Calculated properties

WC predicts that a (010)-oriented surface of ordered Ga0.75Al0.25N (space group Cm) (slab thickness = 8.0 Å) has a calculated smallest direct gap of 1.857 eV. Experiment gives Ga0.75Al0.25N (alloy, P63mc) a band gap of 3.95 eV (film, 106 nm, 300 K, spectroscopic ellipsometry).